| Compound | Symmetry | System | Functional | Result | experiment |
|---|---|---|---|---|---|
| germanium(IV) sulfide | I-42d | - | PBEsol | lowest optical phonon at the zone centre (negative if imaginary) 89.26 cm⁻¹ | - |
| TaSn2Se4Te2 | C2/m | +1% equibiaxial strain in (001) | rVV10 | lowest optical phonon at the zone centre (negative if imaginary) -72.39 cm⁻¹ | - |
| Nb5TiN6 | P-62m | - | r2SCAN | resistivity from phonons at 300 K (in the basal plane) 48.01 μΩ cm; resistivity from phonons at 300 K (along c) 22.83 μΩ cm; electron-phonon coupling constant λ 0.348; electrons' mean free path at 300 K 5.849 nm | - |
| cubic strontium chloride | - | +1.2% equibiaxial strain in (111) | GW (G0W0 from LDA) | calculated smallest direct gap 7.892 eV | unstrained SrCl2 (Fm-3m): band gap = 7.5 eV (Cl K and L2) |
| Al2Ti2Zr | P4/mbm | - | vdW-DF2 | density of states within about 0.2 eV of the Fermi level 1.102 states/eV per atom | - |
| GaAg2BTeSe3 | P1 | - | PBEsol+D3 | volume 22.1 Å³/atom | - |
| Zn5Mg3S5Se3 | P3m1 | - | r2SCAN | electron effective mass 0.19 m_e | - |
| Au5Mn | Cmmm | - | PET-OMat-S (machine-learned potential) | lowest optical phonon at the zone centre (negative if imaginary) 56.36 cm⁻¹ | - |
| MgTiZr2C | P4/mmm | on the lattice of MgScZr2C | PBEsol+DMFT | largest lasting moment of a d shell in the paramagnet 0.208 μB; largest instantaneous moment of a d shell 1.646 μB; mass enhancement of the quasiparticles 1.125 | - |
| CdBe2S2Se | Imm2 | +1.6% uniaxial strain along [100], other dimensions held | LDA | calculated band gap 1.84 eV | - |
| NbSbP2O10 | P4mm | - | r2SCAN | electron effective mass 0.37 m_e | - |
| Pr2Ag2ZnHgGa4 | C222 | - | PET-OMat-S (machine-learned potential) | formation energy -0.43 eV/atom | - |